Simulation summary

At the HSE06 level, Ge5Si6Sn (Cm) (+4.5% shear strain between [010] and [100]) shows a theoretical bandgap energy of 0.75 eV.
According to PBEsol, TiNbMo2 (Imm2) (+2.4% biaxial strain in the (001) plane) has a cell volume per atom of 16.2 Å³ per atom.
At the PBEsol level, Al2RhRu (Fm-3m) shows an electronic DOS in a window of about ±0.2 eV centered on the Fermi energy of 0.288 states/eV per atom, a mean carrier speed at the Fermi energy of 7.902 10⁵ m/s, a polycrystalline shear modulus in the Voigt-Reuss-Hill approximation of 127.4 GPa, an E_Hill of 320.0 GPa, an elastic stiffness coefficient c11 of 392.2 GPa and an elastic stiffness coefficient c12 of 130.9 GPa.
At the PBE level, Al3As2PO12 (C2) shows a conduction-band effective mass of 0.65 mₑ.
According to PBEsol, CdSiO2 (P-6m2) has an electronic DOS in a window of about ±0.2 eV centered on the Fermi energy of 0.055 states/eV per atom.
According to PET-MAD-S 1.6 (machine-learned potential), CdHgZn2S4 (Cm) has a lowest zone-center optical phonon frequency (negative if imaginary) of 27.82 cm^-1.
At the MACE-MPA-0 (machine-learned potential) level, smithsonite (ZnCO3) (R-3c) (+2.25% biaxial strain in the (0001) plane, other dimensions held) shows a total energy per atom referenced to zero strain of 9.202 meV atom⁻¹ and an average in-plane stress (tensile positive) of 6.332 GPa.
According to WC, PdNiGeSi (P4mm) has a theoretical bandgap energy of 0.00 eV.
According to HSE06+D3(BJ), ordered GaP0.5As0.5 (P3m1) (on the lattice of In2PAs) has a theoretical bandgap energy of 0.17 eV. Experimentally, unstrained GaP0.5As0.5 (alloy, F-43m) has a band gap of 2.0 eV (300 K).
According to PBE+U, BiMnO5Sn (C2/m) has a unit-cell edge length a of 13.36 angstrom, a b lattice parameter of 5.497 angstrom, a lattice constant c of 7.227 angstrom and a conventional unit-cell parameter β of 112.5 °.
At the HSE06 level, In3AsSb2 (Imm2) (+2.25% biaxial strain in the (001) plane) (remark: doubtful: the step to a band edge, which was taken from another method's bands, may not hold here) shows a theoretical bandgap energy of 0.00 eV.
According to PBE+D3(BJ), palladium thiophosphate (P-3m1) (-1.5% biaxial strain in the (0001) plane) (remark: without LO-TO splitting) has a highest phonon wavenumber at q = 0 (without LO–TO splitting) of 702 cm^-1. In experiments on unstrained Pd3P2S8 (P-3m1), the highest zone-centre phonon is 720 cm⁻¹ (Raman).
At the PBEsol level, ordered Zr0.75Hf0.25O2 (P-4m2) (+2.25% biaxial strain in the (001) plane) shows a total energy per atom referenced to zero strain of 18.72 meV atom⁻¹ and an average in-plane stress (tensile positive) of 12.11 GPa.
At the PBE level, Mg4N8Si2SnZr (P1) (on the lattice of Mg4SnGeSi2N8) shows a conduction-band effective mass of 0.37 mₑ.
According to PET-OMat-S (machine-learned potential), Hg2ZnTe3 (C2) has a cell volume per atom of 31.8 Å³ per atom.
At the LDA level, Li2TaNbO6 (C2) (-2.25% biaxial strain in the (001) plane) shows a longest Nb bond length in the first coordination shell of 1.990 angstrom and an ε_zz (z normal to the (001) plane) of -0.015 %.
At the PBEsol level, InGa3Tl2P6 (P-4m2) shows a mass density of 5.505 g/cm^3, a mean nearest-neighbor separation of 2.426 angstrom, a unit-cell edge length a of 4.011 angstrom, a lattice constant c of 17.23 angstrom and a mean bond length between the Tl site and its 4 nearest neighbours of 2.567 angstrom.
According to PBEsol, Cl3I3Rb2W (R3m) has a mass density of 4.560 g/cm^3, a mean nearest-neighbor separation of 2.761 angstrom, a unit-cell edge length a of 7.696 angstrom, a lattice constant c of 17.93 angstrom and a mean bond length between the W site and its 3 nearest neighbours of 2.365 angstrom.
According to r2SCAN, Co3Fe3Mn2 (Pmm2) has an electronic DOS in a window of about ±0.2 eV centered on the Fermi energy of 1.019 states/eV per atom, a spin polarization near the Fermi level of -50.79 % and a maximum site-projected spin moment of 2.951 μ_B.
At the PET-MAD-S 1.6 (machine-learned potential) level, ordered Ge0.625Si0.375 (P3m1) (+1.2% uniaxial strain along [1-100]) shows a cell volume per atom of 21.9 Å³ per atom.
According to PBEsol, O3TiY (P63/mmc) (on the lattice of YScO3) has a magnetic moment of 0.04 Bohr magnetons per atom. Measurements on unstrained O3TiY (orthorhombic GdFeO3-type perovskite, Pnma) find a saturation moment per atom of 0.168 μB (single crystal, 5 K, SQUID magnetometry).
According to LDA, a nanosheet of Ge2S5Sb2 has an in-plane ⟨Y_2D⟩ of 151.3 N/m.
According to PET-MAD-S 1.6 (machine-learned potential), Cs2ZrWCl6 (P-3m1) has a cell volume per atom of 27.4 Å³ per atom.
According to PBE, CaVS3 (P4mm) (spins ferromagnetic) has a unit-cell edge length a of 4.447 angstrom, a lattice constant c of 5.719 angstrom, a mass density of 2.749 g/cm^3 and a mean nearest-neighbor separation of 2.371 angstrom.